DFT results

Calculations on Sc3SnC (Pm-3m) with r²SCAN yield a density of states within about 0.2 eV of the Fermi level of 0.482 states/eV per atom, a Drude plasma energy (mean over directions) of 3.016 eV and a resistivity times mean free path, ρλ (mean over directions) of 19.50 10⁻¹⁶ Ω m².
With GGA-PBEsol, we obtain for ZrTe (P-6m2) a density of states within about 0.2 eV of the Fermi level of 0.142 states/eV per atom, a shear modulus (Hill average) of 62.80 GPa, a Young's modulus (Hill average) of 157.2 GPa, an elastic constant C11 of 144.4 GPa, an elastic constant C12 of 63.03 GPa and an elastic constant C13 of 89.39 GPa.
With HSE, we obtain for CuGaSn (F-43m) a density of states within about 0.2 eV of the Fermi level of 0.298 states/eV per atom and a mean Fermi velocity of 13.76 10⁵ m/s.
With GGA-PBEsol, we obtain for TiTaNbRh (F-43m) (on the lattice of TiTaMoRh) a density of states within about 0.2 eV of the Fermi level of 0.837 states/eV per atom, a Drude plasma energy (mean over directions) of 4.635 eV and a resistivity times mean free path, ρλ (mean over directions) of 10.89 10⁻¹⁶ Ω m².
Calculations on CdLu3N (Pm-3m) with LDA (VWN) yield a density of states within about 0.2 eV of the Fermi level of 0.816 states/eV per atom.
With LDA (VWN), we obtain for Sc4In2CN (P-3m1) a density of states within about 0.2 eV of the Fermi level of 0.564 states/eV per atom.
Calculations on SiSn (R-3m) (+0.5% uniaxial strain along [0001]) with r²SCAN yield a density of states within about 0.2 eV of the Fermi level of 0.188 states/eV per atom and a mean Fermi velocity of 4.550 10⁵ m/s.
Calculations on Cu2Ge (P-62m) with optB88-vdW yield a density of states within about 0.2 eV of the Fermi level of 0.301 states/eV per atom.
With HSE, we obtain for ZrRhPdAu (Pmmm) (-0.8% uniaxial strain along [010]) a density of states within about 0.2 eV of the Fermi level of 0.123 states/eV per atom, an energy relative to the unstrained cell of 0.611 meV/atom and a uniaxial stress, positive in tension of -1.571 GPa.
With r2SCAN+SOC, we obtain for Lu3N2 (P-3m1) a density of states within about 0.2 eV of the Fermi level of 0.291 states/eV per atom.
Calculations on YCoC2 (Amm2) with r²SCAN yield a density of states within about 0.2 eV of the Fermi level of 0.361 states/eV per atom, a mean Fermi velocity of 2.312 10⁵ m/s, a Drude plasma energy (mean over directions) of 2.110 eV and a resistivity times mean free path, ρλ (mean over directions) of 29.32 10⁻¹⁶ Ω m².
With GGA-PBEsol, we obtain for D03 Fe3Ga (+4.5% shear strain between [001] and [110]) a density of states within about 0.2 eV of the Fermi level of 0.830 states/eV per atom, a mean Fermi velocity of 2.488 10⁵ m/s, a spin polarisation near the Fermi level of -38.96 %, a largest spin moment on one atom of 2.407 μB, an energy relative to the unstrained cell of 11.02 meV/atom and a shear stress of 6.918 GPa. In experiments on unstrained Fe3Ga (Fm-3m), the ordered moment is 2.5 μB (for Fe).
With GGA-PBEsol, we obtain for LaYRu2Co2B4 (C222) (-0.75% uniaxial strain along [100]) a density of states within about 0.2 eV of the Fermi level of 0.320 states/eV per atom, an energy relative to the unstrained cell of 0.826 meV/atom and a uniaxial stress, positive in tension of -2.321 GPa.
Calculations on Cd3SnS2Se2 (Cmmm) with HSE yield a density of states within about 0.2 eV of the Fermi level of 0.088 states/eV per atom.
With SOGGA, we obtain for MgScTiCSn (Pmmm) (+0.75% uniaxial strain along [010]) a density of states within about 0.2 eV of the Fermi level of 0.580 states/eV per atom, an energy relative to the unstrained cell of 0.523 meV/atom and a uniaxial stress, positive in tension of 1.389 GPa.
With r²SCAN, we obtain for Ti4ZrC4 (I4/m) a density of states within about 0.2 eV of the Fermi level of 0.277 states/eV per atom.
With LAK, we obtain for Ta2TiMo3 (P4/mmm) a density of states within about 0.2 eV of the Fermi level of 1.210 states/eV per atom.
With HSE, we obtain for Ca2La2Ir (P4/mmm) a density of states within about 0.2 eV of the Fermi level of 0.672 states/eV per atom.
With HSE12s, we obtain for Y2Cu3Si (R-3m) a density of states within about 0.2 eV of the Fermi level of 0.499 states/eV per atom.
With r2SCAN+rVV10, we obtain for PbIn2S2Te2 (R3m) a density of states within about 0.2 eV of the Fermi level of 0.294 states/eV per atom.
Calculations on WHfZrO6 (P312) with rMS-RPBEl yield a density of states within about 0.2 eV of the Fermi level of 0.824 states/eV per atom.
Calculations on SbTe (I4/mmm) with LDA yield a density of states within about 0.2 eV of the Fermi level of 0.395 states/eV per atom and a mean Fermi velocity of 11.51 10⁵ m/s.
Calculations on HfZn5 (Cmmm) with LDA yield a density of states within about 0.2 eV of the Fermi level of 0.350 states/eV per atom.
With r²SCAN, we obtain for Ta2WSiC4 (P3m1) (-1.6% biaxial strain in the (0001) plane) a density of states within about 0.2 eV of the Fermi level of 0.449 states/eV per atom, an energy relative to the unstrained cell of 7.215 meV/atom and a mean in-plane stress, positive in tension of -5.905 GPa.